DFT results

- V2Se5 (P2/m), P = 3 GPa: DFT-r2SCAN density of states within about 0.2 eV of the Fermi level 0.312 states/eV per atom, spin polarisation near the Fermi level 61.94 %, largest spin moment on one atom 1.461 μB
- Si3Sn (P-4m2), (001) plane strained biaxially by -0.8%: GW (G0W0@PBE) calculated band gap 0.5 eV
- Fe6MgP4 (P-6m2): DFT-PBE net moment 0.0 μB/atom
- Ge3Si3N8 (C2), under uniaxial strain of +0.5% in the [100] direction: PBEsol+D3(BJ) mean electron mass 0.38 m_e
- MnN2O6 (Pa-3): DFT-PBEsol lattice constant a 7.638 Å, density 2.667 g/cm³, mean distance to the nearest neighbour 1.358 Å; vs expt.: a = 7.527 Å (diffraction); MnN2O6 (orthorhombic): density = 2.2 g/cm³ (298 K)
- Co2Ba2O5 (Ima2): PBE+U energy of formation -2.1 eV/atom
- NaCl-type LiH: DFT-PBE volume 8 Å³/atom; vs expt.: volume = 8.16 Å³/atom (diffraction)
- Al8P4Sb3As (R3m), (0001) plane strained biaxially by -1.5%: PET-OMAD-S (machine-learned potential) volume 23 Å³/atom
- V2S2SeTe, nanosheet: DFT (LDA) (remark: doubtful) work function 5.1 eV
- In4PAsSb2 (R3m), (0001) plane strained biaxially by -1%: PET-MAD-S 1.6 (machine-learned potential) volume 30 Å³/atom
- Nb2MoO6 (P42/mnm): DFT-PBEsol volume 11 Å³/atom
- cubic BaTiO3 (Pm-3m), -2% biaxial strain in the (001) plane: WC energy relative to the unstrained cell 12.25 meV/atom, mean in-plane stress, positive in tension -8.063 GPa